Calculated properties

L10 AuCu (space group No. 123), +1% biaxial strain in the (001) plane; EAM (force field) (remark: without LO-TO splitting); highest Γ-point phonon frequency: 198 cm^-1
BN (space group Fmm2); DFT-HSE06; calculated band gap Eg: 4.67 eV; vs measured: BN (phase not stated): band gap = 5.9 eV (298 K)
Mo3Ti (space group Pm-3n); DFT-PBEsol; crystallographic density Dx: 8.984 g cm⁻³; mean nearest-neighbour (NN) spacing: 2.568 Å; a-axis length: 4.988 Å; mean distance d_avg of the 12 nearest atoms from the Ti site: 2.788 Å
zinc blende BP, -3% biaxial strain in the (111) plane; PBE+D3(BJ); average volume per atom: 11.1 A^3/atom; vs measured: unstrained BP (F-43m): volume = 11.68 Å³/atom (diffraction)
ScAu (space group No. 221); WC; density of states within about 0.2 eV of the Fermi energy: 0.768 states/eV per atom; mean carrier speed at the Fermi energy: 5.156 10⁵ m/s
SnSi₃ (space group No. 156); PET-OMAD-S (machine-learned potential); bulk modulus: 71 GPa
NbAs (space group No. 194); DFT-PBEsol; density of states within about 0.2 eV of the Fermi energy: 0.481 states/eV per atom; mean carrier speed at the Fermi energy: 2.612 10⁵ m/s; shear modulus (VRH average): 64.31 GPa; aggregate Young's modulus Y (VRH): 170.5 GPa; elastic modulus C11: 209.6 GPa; elastic modulus C12: 111.1 GPa
rock-salt ZrN (space group Fm-3m), at 10 GPa; DFT-PBEsol; average volume per atom: 11.4 A^3/atom; vs measured: ZrN (Fm-3m) at ambient pressure: volume = 11.99 Å³/atom (diffraction)
AlB2-type TiB₂; DFT-PBE (remark: doubtful); direction-averaged ωp: 3.567 eV; ħω_p,ab: 3.664 eV
TiNi2Al (space group Fm-3m); DFT-PBEsol; elastic modulus C44: 105.1 GPa; Poisson's ratio (Hill): 0.324; longitudinal wave velocity of the polycrystalline aggregate: 6.530 km s⁻¹; transverse acoustic velocity vT in polycrystalline form: 3.332 km s⁻¹; Debye characteristic temperature from elastic data: 480.6 K; vs measured: Debye temperature = 411 K (Heusler)
In₄P₃Bi (space group No. 215); PET-OMAD-S (machine-learned potential); bulk modulus: 54 GPa
antifluorite Rb₂S (space group No. 225), +1.6% biaxial strain in the (001) plane, other dimensions held; DFT-PBEsol; effective mass of electrons: 0.34 m_0